Calculated properties

Crystal, Space group, Case, Functional, Remark, Result, experiment
chalcopyrite CuInSe2, I-42d, +0.8% biaxial strain in the (110) plane, r2SCAN, -, lowest zone-center optical phonon frequency (negative if imaginary) 58.66 cm-1, -
Ca3N2, No. 164, -, r2SCAN, -, unit-cell edge length a 3.896 Å; c lattice constant 6.560 Å; theoretical density 2.855 g/cm3; mean nearest-neighbour (NN) spacing 2.425 Å, Ca3N2 (hexagonal): density 2.63 g/cm³ (290 K)
NaRhF6, R-3, "-2.4% biaxial strain in the (0001) plane, other dimensions held", r2SCAN, -, lowest zone-center optical phonon frequency (negative if imaginary) -860.0 cm-1, -
Pb2Se3TeZn2, No. 8, -, PET-OMAD-S (machine-learned potential), -, incompressibility 38 GPa, -
NTi2Zn MAX phase, -, -, r2SCAN, without LO-TO splitting, highest Γ-point phonon frequency 614 cm-1, -
sphalerite-type CdSe, -, +3% [111] uniaxial strain, Stillinger-Weber (force field), -, volume per atom 28.1 Å^3/atom, unstrained CdSe (P63mc): volume 28.05 Å³/atom (diffraction)
Ru2IrZn6Pd3, Cmmm, -, PBEsol, -, ΔEf -0.26 eV atom⁻¹, -
H6KNaRbRh, No. 156, -, PBEsol, -, total (electronic + ionic) dielectric constant 6.2, -
MgN2V, No. 166, -, MACE-MPA-0 (machine-learned potential), -, volume per atom 9.3 Å^3/atom, -
AgAlInMg, No. 8, -, PBEsol, -, volume per atom 20.7 Å^3/atom, -
AuC2SnV4, No. 187, -, MS-B86bl, -, ΔEf -0.40 eV atom⁻¹, -
Cs2SnCl2I2, I4/mmm, "+1.6% biaxial strain in the (100) plane, other dimensions held", HSE06, without LO-TO splitting, highest Γ-point phonon frequency 112 cm-1, -